Computed values

vdW-DF2 run on Pb3O4 (P42/mbc, no. 135) finished: E_f = -1.2 eV atom⁻¹ [experiment: formation enthalpy -718.6 kJ/mol, or -1.064 eV/atom (298 K, Kubaschewski thermochemical tables)]
SCAN run on B2 MgAg (Pm-3m) finished: unit-cell parameter a = 3.274 Å [experiment: a = 3.305 Å (CsCl type (B2))]
PBE0 run on Si finished: ε_∞ = 10.9 [experiment: electronic permittivity 11.7 (diamond, 300 K)]
optB86b-vdW run on WOCl4 (I4, no. 79) (remark: without LO-TO splitting) finished: highest phonon wavenumber at q = 0 (without LO–TO splitting) = 775 1/cm
revTPSS run on BeTe (F-43m, no. 216) finished: aggregate shear modulus = 40.3 GPa, polycrystalline Young's modulus E = 97.8 GPa, aggregate Poisson's ratio = 0.215, elastic constant C11 = 96.1 GPa, elastic constant C12 = 37.7 GPa, elastic constant C13 = 37.7 GPa [experiment: BeTe (F-43m): C11 89 GPa (film, Raman frequencies of folded acoustic phonons)]
vdW-DF3-opt2 run on NbSe3 (P21/m, no. 11) finished: aggregate shear modulus = 26.6 GPa, polycrystalline Young's modulus E = 67.3 GPa, aggregate Poisson's ratio = 0.264, elastic constant C11 = 59.2 GPa, elastic constant C12 = 20.4 GPa, elastic constant C13 = 30.3 GPa [experiment: Young's modulus 250 GPa (298 K, along chain axis, vibrating reed)]
HSE06 run on MgS (F-43m), on the r2SCAN structure finished: computed minimum direct band gap = 4.53 eV
LC-ωPBE run on cubic SrF2, on the r2SCAN structure finished: computed minimum direct band gap = 14.72 eV
HSE06+D3 run on ilmenite-type TiCoO3 (remark: D3 may have made this false) finished: Co spin magnetic moment m_s = 2.59 μ_B [experiment: ordered moment 3.08 μB (ilmenite, for Co, 1.5 K, neutron powder diffraction)]
MACE-MPA-0 (a learned potential that was trained on PBE), at its own relaxed structure and not DFT's run on AuI (P42/ncm) finished: volume per atom = 40 Å^3/atom [experiment: volume 32.48 Å³/atom (diffraction)]
PBE+D3 run on C40 NbSi2 (P6222, no. 180) finished: E_f = -0.7 eV atom⁻¹ [experiment: formation enthalpy -134.2 kJ/mol]
PBE+U run on hexagonal Ni2P finished: Ni spin magnetic moment m_s = 0.85 μ_B
HSE06 run on LiOH (P4/nmm, no. 129) finished: volume per atom = 9 Å^3/atom [experiment: volume 9.08 Å³/atom (diffraction)]
HSE06+D3 run on InAs finished: TO phonon frequency at Γ = 225 1/cm [experiment: zone-centre TO phonon 6.57 THz, or 219 cm⁻¹ (cubic)]
r2SCAN0 run on Ag2KSbS3 (P-1, no. 2) finished: volume per atom = 25 Å^3/atom [experiment: volume 24.70 Å³/atom (293 K, diffraction)]
LAK run on tetragonal CsO2 (I4/mmm) finished: unit-cell parameter a = 4.381 Å, unit-cell parameter c = 7.298 Å [experiment: a = 6.29 Å (CaC2 type, larger face-centred tetragonal cell)]